LiHg2AlSe4 (I-4), +3% biaxial strain in the (110) plane, other dimensions held by LC-ωPBE+SOC -> calculated bandgap 5.87 eV
orthorhombic MnP (manganese phosphide) (Cmcm) by TM (remark: doubtful: the cell isn't fully relaxed) -> calculated bandgap 0.00 eV [experimental value: MnP (Pnma): band gap = 0 eV (a metal, no gap)]
monoclinic RbHI₂ (C2/c) by HSE06 -> calculated bandgap 4.77 eV
triclinic Ag₂InAlS₂Se₂ (P1) by evGW0@PBEsol -> calculated bandgap 1.80 eV
monoclinic ZnCN₂ (zinc cyanamide) (C2/m) by DD-r²SCANH -> calculated bandgap 4.26 eV [experimental value: ZnCN2 (I-42d): band gap = 4.32 eV (indirect gap)]
monoclinic Mg₃ZnO₄ (C2/m) by HSEsol -> calculated bandgap 5.04 eV
LaAg2Zn (R-3m), on the lattice of SrAg2Zn by HSE06 -> calculated bandgap 0.00 eV
Zr2TiS2Se4 (P3m1) by HSE06+D3(BJ) -> calculated bandgap 0.42 eV